MACE-MPA-0 (machine-learned potential) gives LaIn2BO6 (space group R32, rhombohedral) a cell volume per atom of 13.1 Å³ per atom.
PET-OMat-S (machine-learned potential) predicts that BaCuAlH6 (space group F-43m, cubic) has a cell volume per atom of 11.9 Å³ per atom.
rSCAN gives ZnSnN2 (space group P3m1) a cell volume per atom of 13.6 Å³ per atom.
Measurements on HgSe (F-43m) find a volume of 28.15 Å³/atom (diffraction). MACE-MPA-0 (machine-learned potential) predicts that zinc-blende HgSe (space group F-43m, cubic) has a cell volume per atom of 31.1 Å³ per atom.
In the lab, unstrained ZrO2 (P21/c) shows a volume of 11.73 Å³/atom (298 K, diffraction). rigid-ion Morse (force field) predicts that baddeleyite (ZrO2) ((100) plane strained biaxially by -1.6%) has a cell volume per atom of 11.5 Å³ per atom.
r2SCAN predicts that TiPt3Si4 (space group Pm) (-2.25% biaxial strain in the (001) plane) has a cell volume per atom of 15.0 Å³ per atom.
PBE gives Zr2Al3C4 (space group P6_3/mmc, hexagonal) a cell volume per atom of 12.1 Å³ per atom.
SevenNet-l3i5 (machine-learned potential) predicts that MgPt (space group P213) (-1.5% biaxial strain in the (001) plane) has a cell volume per atom of 16.4 Å³ per atom.
When unstrained MnNi3 (Pm-3m) is measured, the volume is 11.60 Å³/atom (diffraction). PET-OMat-S (machine-learned potential) predicts that MnNi3 (space group P4/mmm, tetragonal) (-1.6% uniaxial deformation along [001]) has a cell volume per atom of 10.7 Å³ per atom.
In the lab, unstrained Se (P3121) shows a volume of 26.10 Å³/atom (diffraction). PBE+D3 predicts that Se (space group P3_121, trigonal) ((0001) plane strained biaxially by -2.25%) has a cell volume per atom of 24.7 Å³ per atom.
PBEsol predicts that ordered PbS0.25Se0.75 (space group P4/mmm, tetragonal) (-4.5% uniaxial deformation along [001]) has a cell volume per atom of 26.6 Å³ per atom.
r2SCAN gives ordered Ge0.25Si0.75 (space group P2/m, monoclinic) ((100) plane strained biaxially by -0.8%) a cell volume per atom of 20.5 Å³ per atom.
PET-OMAD-S (machine-learned potential) gives NbMoRu2 (space group P4/mmm) (+1.5% biaxial strain in the (100) plane) a cell volume per atom of 15.1 Å³ per atom.
As measured, YCl3 (C2/m) at ambient pressure has a volume of 31.05 Å³/atom (diffraction). r²SCAN+D3(BJ) predicts that YCl3 (space group R-3) (at 1 GPa) has a cell volume per atom of 28.0 Å³ per atom.
When unstrained AuI (P42/ncm) is measured, the volume is 32.48 Å³/atom (diffraction). PET-OMat-S+D3(BJ) (machine-learned potential) gives AuI (space group P4_2/ncm, tetragonal) ((001) plane strained biaxially by +1.5%) a cell volume per atom of 31.8 Å³ per atom.
PET-MAD-S 1.6+D3(BJ) (machine-learned potential) predicts that ordered MoSe1.5Te0.5 (space group P3m1, trigonal) has a cell volume per atom of 21.8 Å³ per atom.
PBE+D3(BJ) gives ordered WSe1.75Te0.25 (space group Cm, monoclinic) ((100) plane strained biaxially by +2.4%) a cell volume per atom of 21.2 Å³ per atom.
PBEsol predicts that Zr5TiN6 (space group Pmmm, orthorhombic) ((001) plane strained biaxially by -2%) has a cell volume per atom of 11.1 Å³ per atom.
PET-MAD-S 1.6 (machine-learned potential) predicts that ordered Cd0.25Hg0.75Se (space group P-43m, cubic) ((001) plane strained biaxially by -0.5%) has a cell volume per atom of 29.5 Å³ per atom.
PBE predicts that NaSb3O9 (space group P6/mmm, hexagonal) has a cell volume per atom of 14.9 Å³ per atom.
PBEsol+D3(BJ) gives Cd8S7Se (space group P3m1) a cell volume per atom of 24.8 Å³ per atom.
PBEsol gives MnAu (space group C2/m) (-0.5% biaxial strain in the (100) plane) a cell volume per atom of 15.5 Å³ per atom.
PBEsol predicts that NaAs (space group P4/mmm, tetragonal) has a cell volume per atom of 19.8 Å³ per atom.
PET-OMat-S+D3(BJ) (machine-learned potential) predicts that YSc2GaN4 (space group Cm, monoclinic) has a cell volume per atom of 11.7 Å³ per atom.
SevenNet-l3i5 (machine-learned potential) gives LaPtCdCu (space group F-43m, cubic) a cell volume per atom of 21.1 Å³ per atom.
PBEsol predicts that NiV2 (space group Fm-3m, cubic) has a cell volume per atom of 14.0 Å³ per atom.
PBEsol predicts that Si5C3Ge2 (space group P3m1, trigonal) has a cell volume per atom of 13.6 Å³ per atom.
SevenNet-l3i5+D3(BJ) (machine-learned potential) gives ordered Si2.5Ge0.5N4 (space group Pm, monoclinic) ((001) plane strained biaxially by -0.75%) a cell volume per atom of 10.6 Å³ per atom.
PBEsol predicts that HfTiNb2O8 (space group C222, orthorhombic) has a cell volume per atom of 12.9 Å³ per atom.
PET-OMat-S (machine-learned potential) gives ordered Zr0.25Ti0.75Si (space group Cmc2_1, orthorhombic) ((100) plane strained biaxially by +1.5%) a cell volume per atom of 16.0 Å³ per atom.
PET-OMat-S (machine-learned potential) gives LaZn2InAs (space group P4/nmm, tetragonal) a cell volume per atom of 22.4 Å³ per atom.
PBEsol gives CaTiCl5 (space group C2/c, monoclinic) a cell volume per atom of 25.7 Å³ per atom.